1. Al5In (space group C2/m): DFT (PBEsol) min. optical phonon freq. at Γ (imag. as negative) 77.35 cm^-1
2. SSn (space group Pnma), -2.4% biaxial strain in the (010) plane, other dimensions held: DFT (PBEsol) min. optical phonon freq. at Γ (imag. as negative) 39.31 cm^-1
3. CdCl2-type Cl2Ni (space group R-3m), -2% biaxial strain in the (0001) plane: vdW-DF-C09 min. optical phonon freq. at Γ (imag. as negative) 180.0 cm^-1
4. N2STh2 (space group I4/mmm): DFT (PBEsol) min. optical phonon freq. at Γ (imag. as negative) 57.58 cm^-1, average ε∞ 8.576, long-wavelength index of refraction (isotropic average) 2.929
5. BN2Sc (space group R-3m): DFT (PBE) min. optical phonon freq. at Γ (imag. as negative) -520.1 cm^-1
6. ordered W0.5Mo0.5S2, atomically thin sheet, +4% biaxial strain in its plane: DFT (PBEsol) min. optical phonon freq. at Γ (imag. as negative) 133.0 cm^-1
7. O4TaY (space group P-4m2), on the lattice of InTaO4: DFT (PBEsol) min. optical phonon freq. at Γ (imag. as negative) -144.5 cm^-1
8. NbAs (space group I41md), -2.4% biaxial strain in the (001) plane: DFT (PBEsol) min. optical phonon freq. at Γ (imag. as negative) 151.0 cm^-1
9. Mg4SeTe3 (space group P-4m2), -0.75% biaxial strain in the (100) plane: MACE-MPA-0 (machine-learned potential) min. optical phonon freq. at Γ (imag. as negative) 43.58 cm^-1
10. tausonite (O3SrTi), +4.5% biaxial strain in the (001) plane: DFT (PBEsol) min. optical phonon freq. at Γ (imag. as negative) -278.7 cm^-1, average ε∞ 6.482 [experimental value: unstrained O3SrTi (cubic perovskite, Pm-3m): electronic permittivity = 5.1 (single crystal, ellipsometry)]
11. Ba2Hf3O9Sr (space group P4/mmm): SevenNet-l3i5 (machine-learned potential) min. optical phonon freq. at Γ (imag. as negative) 33.39 cm^-1
12. gamma-AlTi (space group P4/mmm), -1.2% biaxial strain in the (100) plane: MEAM (force field) min. optical phonon freq. at Γ (imag. as negative) 241.4 cm^-1
13. CoLiSc2 (space group Fm-3m): DFT (r2SCAN) (remark: doubtful: differences from other cells or methods may come from unequal k-meshes, smearings or other settings) min. optical phonon freq. at Γ (imag. as negative) 160.6 cm^-1
14. Bi2O2Se (space group I4/mmm), -2.4% uniaxial strain along [001]: PBEsol+D3(BJ) min. optical phonon freq. at Γ (imag. as negative) 76.87 cm^-1
15. CMg3Te (space group Pm-3m): DFT (PBEsol) min. optical phonon freq. at Γ (imag. as negative) 116.1 cm^-1
16. Ag2NbO6Ta (space group R3): SevenNet-0 (machine-learned potential) min. optical phonon freq. at Γ (imag. as negative) 48.99 cm^-1